Calculated properties

[GFN1-xTB (tight binding)] TiMo3Se7Te (P3m1) (remark: doubtful: it relaxed to a cell whose proportions differ from the given one's by over 8%): volume = 19.9 Å³ per atom
[r2SCAN] CaAu5Ge2 (Immm, #71): volume = 20.0 Å³ per atom
[r²SCAN0] MgBe2Zn2S5 (R3m, #160): calculated band-gap energy = 4.89 eV
[PBEsol] Fe2Pt5Ni3 (C2/m, #12): shortest center-to-vertex distance in the Ni coordination polyhedron = 2.578 Å, longest Ni–neighbour distance in the first coordination sphere = 2.781 Å
[PET-OMat-S (machine-learned potential)] UCd2P2O10 (C2/m, #12): bulk elastic modulus = 73 GPa
[vdW-DF3-opt1] BaSr2CaMg4Co4Sn8 (I4/mmm, #139): D(E) averaged from about 0.4 eV below to about 0.4 eV above E_F = 0.637 states/eV per atom
[r2SCAN] LaVS4 (I41/a): unit-cell parameter a = 6.240 Å, lattice parameter c = 14.66 Å, crystallographic density D_x = 3.703 g/cm^3, average nearest-neighbour interatomic distance = 2.291 Å
[r2SCAN] MgCr5Te8 (F-43m, #216): net magnetic moment μ = 1.14 μB/atom
[HSE06] Ta2Cr (I4/mmm, #139), +0.5% uniaxial deformation along [110]: calculated band-gap energy = 0.00 eV
[r2SCAN] MoPt2 (Immm, #71), at 8 GPa: D(E) averaged from about 0.2 eV below to about 0.2 eV above E_F = 0.570 states/eV per atom, ⟨v_F⟩ = 5.731 10⁵ m/s
[TPSS] TiNb4Mo (F-43m, #216): D(E) averaged from about 0.2 eV below to about 0.2 eV above E_F = 1.081 states/eV per atom
[r2SCAN] CuNiCo2O4 (P2/m): calculated band-gap energy = 0.00 eV
[PBEsol] Cr2AlC MAX phase (P63/mmc, #194): enthalpy of formation = -0.24 eV/atom
[r²SCAN+D3(BJ)] Hf3TiS4Se4 (P-3m1, #164), under biaxial strain of +0.5% in the (0001) plane: E_strain = 0.425 meV/atom, average of the two in-plane principal stresses (tension taken as positive) = 0.778 GPa
[HSE06] MgPb3S4 (C2/m, #12), under biaxial strain of -1% in the (001) plane: calculated band-gap energy = 1.14 eV
[r2SCAN] Ca2SnO4 (I4/mmm, #139), at 16 GPa (remark: doubtful: two programs disagree under PBEsol): bulk elastic modulus = 204 GPa [measured: Ca2SnO4 (orthorhombic Pb2PtO4-type, Pbam): bulk modulus 125 GPa (300 K, high-pressure synchrotron powder XRD)]
[PBEsol+DMFT] Cr2TiTaN4 (Cm, #8): largest lasting magnetic moment of any d shell in the paramagnetic regime = 2.617 Bohr magnetons, maximum instantaneous local moment of a d shell = 2.901 Bohr magnetons
[PBEsol] Ag2CdSiTe4 (Aem2) (remark: doubtful: it relaxed to a cell whose proportions differ from the given one's by over 8%): volume = 30.7 Å³ per atom
[PBEsol] UCu2Si2 (I4/mmm, #139): power reflection coefficient at 589 nm = 50.14 %, n at 589 nm = 3.836, optical extinction coefficient at a wavelength of 589 nm = 2.718, n at 193 nm = 1.918, optical extinction coefficient at a wavelength of 193 nm = 2.600
[r2SCAN] Au4MnSe4 (I-42m): enthalpy of formation = -0.07 eV/atom
[PBEsol] Cd2La3YO8 (Amm2, #38), using the Mg2La3YO8 cell parameters: power reflection coefficient at 589 nm = 16.87 %, n at 589 nm = 2.394, optical extinction coefficient at a wavelength of 589 nm = 0.017, n at 193 nm = 2.484, optical extinction coefficient at a wavelength of 193 nm = 1.253
[rev-vdW-DF2] TeF6 (Im-3m, #229), at 6 GPa: calculated minimum direct energy gap = 4.256 eV
[SG4] Mg2Be4Se3Te3 (P3m1, #156), using the Cd2Be4Se3Te3 cell parameters: electron effective mass = 0.37 m0
[PET-OMat-S (machine-learned potential)] Pt4GeTe5 (R-3m, #166), under biaxial strain of -2.4% in the (11-20) plane: volume = 22.0 Å³ per atom
[PBEsol+DMFT] SrMn3O4 (Cmmm): largest lasting magnetic moment of any d shell in the paramagnetic regime = 4.768 Bohr magnetons, maximum instantaneous local moment of a d shell = 4.792 Bohr magnetons
[r2SCAN] Mg5Zr3 (I4/mmm), -4.5% biaxial strain in the (001) plane: D(E) averaged from about 0.2 eV below to about 0.2 eV above E_F = 0.827 states/eV per atom, E_strain = 21.17 meV/atom, average of the two in-plane principal stresses (tension taken as positive) = -4.359 GPa
[PBEsol] MnFe4Co2Pt (I4/mmm, #139), using the MnFe4Co2Ni cell parameters: D(E) averaged from about 0.2 eV below to about 0.2 eV above E_F = 1.026 states/eV per atom, spin polarization P close to the Fermi level = -31.68 %, largest atomic spin magnetic moment = 2.553 Bohr magnetons, orbital part of the moment on the most strongly magnetic element = 0.057 Bohr magnetons
[r2SCAN] HgPbS2 (P-4m2, #115) (remark: doubtful): hole effective mass (harmonic mean over directions) = 1.010 m0
[PBEsol] SnCu3O4 (Pmm2, #25): crystallographic density D_x = 6.219 g/cm^3, average nearest-neighbour interatomic distance = 1.952 Å
[PBEsol] BaSP2O8 (C2/m, #12) (remark: doubtful): hole effective mass (harmonic mean over directions) = 2.494 m0
[BLYP] LaIrAs (I41md, #109) (remark: doubtful: the average over energy may be far from the value at the Fermi level itself, and can even change the other way): D(E) averaged from about 0.2 eV below to about 0.2 eV above E_F = 0.576 states/eV per atom
[HSE06+D3(BJ)] HfPtSe2Te2 (P3m1, #156): calculated minimum direct energy gap = 1.202 eV